Calculated properties

Calculations on C26H12Se8 [P-1] with TM yield a me* of 3.20 m_e.
Calculations on BiTaLi2O6 [R3, rhombohedral] with revTPSS yield a calculated band-gap energy of 1.84 eV.
Calculations on ZrScN [P-6m2, hexagonal] with r2SCAN yield a ΔHf of -1.41 eV atom⁻¹.
Calculations on WZnBa2O6 [Fm-3m, cubic] with PBEsol yield a me* of 1.44 m_e.
Calculations on HgCd2Se3 [I4/mmm, tetragonal] with HSE06 yield a calculated band-gap energy of 0.00 eV.
Calculations on Ir2CrGe [Fm-3m, cubic] with PET-OMat-S (machine-learned potential) yield a lowest zone-center optical phonon frequency (negative if imaginary) of 71.47 cm⁻¹.
Calculations on TeOI2 [Pmmn, orthorhombic] with GW (G0W0@HSE06) yield a calculated band-gap energy of 2.28 eV.
Calculations on M'-TaLuO4 (+1.5% (010) biaxial strain) with PBEsol yield an E_onset (α = 10 μm⁻¹) of 4.483 eV, a R at 589 nm of 16.38 %, an index of refraction n for 589 nm light of 2.360, an imaginary refractive index (589 nm) of 0.000, an index of refraction n for 193 nm light of 2.453 and an imaginary refractive index (193 nm) of 0.999.
Experiment gives unstrained Bi2O3 (P21/c) a volume of 16.51 Å³/atom (diffraction). Calculations on α-Bi2O3 (ε_[100] = +1%, uniaxial) with PBEsol yield a volume of 16.3 Å^3/atom.
Calculations on Ir2Pd2SbAs [P4mm] with HSE06 yield a volume of 16.8 Å^3/atom.
Calculations on MoAg2Br6 [R-3, rhombohedral] with PBEsol+SOC yield a net magnetization of 0.22 μB/atom.
With HSE06, we obtain for Zn3Mg3Se4Te2 [P3m1, trigonal] a ΔHf of -1.00 eV atom⁻¹.
With PBEsol, we obtain for BaSiSb2O8 [C2/m, monoclinic] a calculated band-gap energy of 1.77 eV.
Calculations on Ga4B3P7 [R3, rhombohedral] with PBEsol yield a hole effective mass (harmonic mean over directions) of 0.296 m_e.
With PET-OMAD-S (machine-learned potential), we obtain for Zr2MoC2 [P-6m2] (remark: without LO-TO splitting) a highest-frequency Γ mode without LO–TO splitting of 587 cm⁻¹.
Calculations on TiSnTaTe6 [P3m1] with HSE06+D3(BJ) yield a DOS within ~0.2 eV of EF of 0.412 states/eV per atom.